Simulation summary

α-antimony(III) telluride / r2SCAN+rVV10 / shear modulus: 20 GPa / Young's modulus: 50 GPa; vs measured: shear modulus = 18 GPa (polycrystal, 300 K, resonant ultrasound), Young's modulus = 45 GPa (polycrystal, 300 K, resonant ultrasound)
AgCd26Se26At (No. 160) / HSEsol / computed band gap: 1.21 eV
ThNbC2 (No. 62) / r²SCAN / surface energy of the lowest termination of the easiest face: 1.10 J/m² / work function of the lowest termination of the easiest face: 2.70 eV
TaCuGa2 (P4/mmm) / r²SCAN / volume: 14.6 Å³/atom
Y3TiO6 (No. 148) / r2SCAN+U (remark: the magnetic order is undecided) / net magnetic moment: 0.10 μB/atom
Ba8Bi2O11 (P21/c) / r²SCAN / volume: 20.2 Å³/atom
ScCoSi (No. 62) / r²SCAN / formation energy: -0.78 eV/atom
(0001) HfInB surface (No. 164) / r²SCAN / work function: 4.08 eV
Ir2Ge5 (C2/c) / r²SCAN / bulk modulus: 145 GPa
Na2Ni3O7 (P63/m) / r2SCAN+U / shear modulus: 49 GPa / Young's modulus: 125 GPa
wurtzite aluminum arsenide / HSE06+D3 / computed least direct gap: 2.63 eV / computed band gap with spin-orbit coupling: 2.27 eV / density: 3.82 g/cm³ / energy above competing phases: 7 meV/atom; vs measured: AlAs (F-43m): band gap = 2.16 eV; AlAs (zincblende, F-43m): smallest direct gap = 3.02 eV (300 K, earlier measurement quoted from literature), density = 3.76 g/cm³ (calculated from lattice parameter)
Nb2SiC (P63/mmc), (10-10) surface / r²SCAN / surface energy: 1.98 J/m2
In2SiO4F2 (No. 62) / an optimally tuned hybrid with spin-orbit coupling / computed band gap: 5.82 eV
1T-titanium ditelluride (No. 164) / r2SCAN+rVV10 / formation energy: -0.83 eV/atom; vs measured: formation enthalpy = -50.9 kcal/mol
potassium tetratungstate (No. 147) / r2SCAN+rVV10 / density: 6.24 g/cm³ / energy above competing phases: -5 meV/atom / cohesive energy: 6.21 eV/atom
Ti3Ge2Si (Pnma) / r²SCAN / net magnetic moment: 0.00 μB/atom